DFT results

| Compound | Symmetry | Functional | Result | observed |
|---|---|---|---|---|
| antiperovskite Sc$_3$InB | - | the learned potential PET-MAD, at its own relaxed structure and not DFT's | volume in a learned potential, at its own relaxed structure 20.57 Å³ per atom; formation energy in a learned potential, at its own relaxed structures -0.508 eV per atom; energy above rivals in a learned potential, at its own relaxed structures 57 meV per atom | volume = 18.96 Å³/atom (diffraction) |
| Ba$_5$O$_4$(O$_2$) | Cm | DFT-PBEsol | volume 19.6 Å³ per atom | - |